Computed values

* CrFeBr6, sheet: hybrid DFT (HSE06) maximum spin magnetic moment on a single atom 3.986 μB
* Li₇TaO₆ [R3, no. 146], under uniaxial strain of +1.5% in the [11̄00] direction: DFT (PBE) (remark: doubtful) effective mass of electrons 2.55 m0
* CdZnSeTe [R3m, no. 160], (101̄0) biaxial strain, ε = -2.4%: DFT (PBE) softest optical mode frequency at q = 0 (negative if unstable) 58.21 cm⁻¹
* FePtPdNi [Pmmm, no. 47], (010) biaxial strain, ε = +0.75%: LAK magnetic moment per atom 1.27 μB/atom
* Ruddlesden–Popper Sr₃Co₂O₅Cl₂, (001) biaxial strain, ε = -1%: DFT (PBEsol) electronic DOS in a window of about ±0.4 eV centered on the Fermi energy 0.551 states/eV per atom, spin polarization near the Fermi level -66.43 %, strain energy 1.799 meV/atom, direction-averaged in-plane stress σip (positive for tension) -1.900 GPa
* GaAlP₂ [P4̄m2, no. 115], under 1.5 GPa pressure: DFT (r2SCAN) softest optical mode frequency at q = 0 (negative if unstable) 128.8 cm⁻¹
* MnFeNi₆ [P4/mmm, no. 123], (100) biaxial strain, ε = +1.5%: DFT (PBE) (remark: doubtful) direction-averaged in-plane stress σip (positive for tension) 3.394 GPa
* zinc-blende aluminium arsenide [F4̄3m, no. 216], under uniaxial strain of -3% in the [111] direction: DFT (PBE) static dielectric constant ε0 11.4; vs observed: unstrained AlAs (zincblende, F-43m): static permittivity 10.1 (298 K)
* zirconium(III) nitride [P6₃/mmc, no. 194]: LAK volume per atom 12.4 Å^3/atom; vs observed: ZrN (Fm-3m): volume 11.99 Å³/atom (diffraction)
* CsRbAgAsCl₆ [F4̄3m, no. 216], at the lattice parameters of CsRbAgSbCl₆: DFT (LDA) calculated electronic band gap 1.21 eV
* CdPb₄S₅ [P6̄m2, no. 187]: DFT (PBEsol) ρ 6.112 g/cm3, nearest-neighbor distance averaged over all atoms 2.775 Å, a 4.886 Å, c 28.95 Å, average Pb-site bond length (4 nearest neighbors) 2.835 Å
* hcp titanium, (0001) biaxial strain, ε = +2.4%: PW91 softest optical mode frequency at q = 0 (negative if unstable) 135.7 cm⁻¹